First-principles data

cubic BaCl2 [Fm-3m], +1.5% uniaxial strain along [001] / PET-MAD-S 1.6 (machine-learned potential) / volume 33 Å³/atom; vs expt.: unstrained BaCl2 (Fm-3m): volume = 32.95 Å³/atom (diffraction)
In2YN3 [No. 71], lattice parameters set to YSc2N3 values / PBE / mean distance to the nearest neighbour 2.303 Å / mean distance from the In site to its 6 nearest neighbours 2.319 Å
HgSbSe2 [No. 166], lattice parameters set to NaSbSe2 values / SevenNet-0 (machine-learned potential) / elastic constant C11 56.74 GPa / elastic constant C12 32.70 GPa / elastic constant C13 19.39 GPa / elastic constant C33 23.13 GPa / elastic constant C44 -11.09 GPa
W2GeSi3 [Cm], -1.2% biaxial strain in the (001) plane / AM05 / density of states within about 0.2 eV of the Fermi level 0.113 states/eV per atom
IrRhO4 [No. 65], 12 GPa / r2SCAN / theoretical band gap 0.0 eV
NiTi2HfSi4 [No. 6] / LDA / density of states within about 0.2 eV of the Fermi level 0.585 states/eV per atom
hexagonal boron nitride / LDA / theoretical band gap 3.4 eV; vs expt.: band gap = 6.4 eV (hexagonal, approximate)
elemental silicon / PBE0 / theoretical smallest direct gap 4.007 eV; vs expt.: smallest direct gap = 3.4 eV (298 K, at Γ)